Computed values

[DFT-HSE06] Co2CrGe (110) surface (Fm-3m, cubic), 4.0 Å film (remark: doubtful: it includes the strain energy of another functional's geometry): surface energy = 1.98 J/m2
[r2SCAN+SOC] GaSc4Te2Se (P2/m, monoclinic), neutral Te interstitial (Te_i), 32-atom cell, from the pure elements (remark: doubtful: it includes the strain energy of another functional's geometry): formation energy = 2.03 eV
[DFT-HSE06] Y3Si4 (Cmcm, orthorhombic): formation energy = -0.79 eV/atom
[r2SCAN+rVV10] MgSc2Au (P4/mmm): density of states within about 0.4 eV of the Fermi level = 0.582 states/eV per atom
[r2SCAN+D3(BJ)] alpha-ZrNCl (Pmmn, orthorhombic), atomically thin sheet, 3 layers: mean distance to the nearest neighbour = 2.297 Å, height between the outermost atoms = 21.80 Å, mean spacing of the layers = 8.075 Å
[DFT (LDA)] Cu4Au (110) surface (I4/m, tetragonal), 16.5 Å film: work function = 4.52 eV
[DFT-r2SCAN] Sn2AgMgSr (100) surface (I-4m2, tetragonal), 9.2 Å film: surface energy = 0.83 J/m2
[DFT-r2SCAN] Na5Co2S4Br (Imm2), Te substituting for S, 1 in 12: net spin moment of the cell = 0.000 μB, largest spin moment on one atom = 2.317 μB
[DFT-HSE06] SnSi5N8 (F-43m, cubic): mean electron effective mass = 0.44 m_e
[r2SCAN+rVV10] Ca2MnI6 (R-3): volume = 37.9 Å³/atom
[DFT-PBEsol] PdMn2Hf3 (110) surface (P4/mmm, tetragonal), 9.0 Å film: surface energy = 2.27 J/m2
[DFT-HSE06] MgBaF4 (Cmc2_1, orthorhombic): theoretical widest gap near the Fermi level = 9.169 eV, theoretical gap between filled and empty levels = 9.169 eV; vs observed: optical gap 9.5 eV (absorption onset from transmission and excitation spectra)
[DFT (LDA)] YLa2Mg (C2/m, monoclinic), neutral Y vacancy defect (Vac_Y), 32-atom cell, from the pure elements (remark: doubtful: it includes the strain energy of another functional's geometry): formation energy = 1.67 eV
[MACE-MPA-0+D3(BJ) (machine-learned potential)] Ga6InAlTe4Se4 (P1, triclinic): volume = 27.9 Å³/atom
[TM] macedonite (TiPbO3), Sb replacing Pb (Sb_Pb), 1 in 8 (remark: doubtful: it includes the strain energy of another functional's geometry): substitution energy = 0.99 eV
[DFT-PBEsol] Sn4AuCo (R-3m, rhombohedral): formation energy = -0.14 eV/atom